Computed values

## orthorhombic BiIrSe [Pca2_1, No. 29]
a Pourbaix diagram (r2SCAN+rVV10, with tabulated energies of ions and oxides) results
peak proportion of atoms other than oxygen and hydrogen passing into solution or the gas phase in the −0.7 to 0.7 V window at pH 7: 33 %
PBR based on oxygen-containing solid products at the largest decomposition driving force (pH 7, −0.7 to 0.7 V): 0.0
maximum aqueous decomposition free energy ΔG_pbx between −0.7 and 0.7 V at pH 7: 0.40 eV atom⁻¹